Simulation summary

[GGA-PBEsol] hexagonal CInTiV (P-6m2, hexagonal): phonon-limited resistivity at 300 K = 41.6 μΩ cm
[r2SCAN meta-GGA] orthorhombic F2HNa3 (Immm, orthorhombic), uniaxially strained by +0.8% along [001]: longest distance from H to its first shell of neighbours = 2.362 Å, mean transverse strain = -0.171 %
[PET-OMAD-S (machine-learned potential)] SrCaC4N4S4 (C2): volume = 17.7 Å³ per atom
[r2SCAN meta-GGA] cubic BN (F-43m, cubic), ε_biax = -0.5% in the (111) plane (remark: without LO-TO splitting): highest zone-center phonon = 1058 cm⁻¹; vs expt.: unstrained BN (zinc blende (cubic), F-43m): highest zone-centre phonon 1056 cm⁻¹ (Raman scattering)
[WC] cubic Al3Rh (Pm-3n, cubic): calculated band gap = 0.00 eV
[GGA-PBEsol] rhombohedral AgI6LiPb2 (R3, rhombohedral), pressurized to 6 GPa: lowest optical phonon at the zone centre (negative if imaginary) = 32.91 cm⁻¹, mean electronic relative permittivity = 7.786, long-wavelength refractive index (mean over directions) = 2.790
[GGA-PBEsol] tetragonal Ru2Si2Sr (I4/mmm, tetragonal): density of states within about 0.2 eV of the Fermi level = 0.407 states/eV per atom, shear modulus (Hill average) = 68.59 GPa, Young's modulus (Hill average) = 165.1 GPa, elastic constant C11 = 225.5 GPa, elastic constant C12 = 76.55 GPa, elastic constant C13 = 49.62 GPa
[r2SCAN meta-GGA] rhombohedral NbO6Pb2Sn (R3m, rhombohedral): density of states within about 0.2 eV of the Fermi level = 0.275 states/eV per atom
[r²SCAN+D3(BJ)-ATM] CdInSbSe (R3m): volume = 31.8 Å³ per atom
[rVV10] monoclinic C2MnN2SSe (Cm, monoclinic) (remark: not the ground state; without LO-TO splitting): highest zone-center phonon = 2063 cm⁻¹
[PBEsol+DMFT] rhombohedral Cl6MnNa2Sn (R3, rhombohedral): largest lasting moment of a d shell in the paramagnet = 4.873 μB, largest instantaneous moment of a d shell = 4.886 μB
[MACE-MPA-0 (machine-learned potential)] FeCoNi2 (P4/mmm): bulk modulus = 199 GPa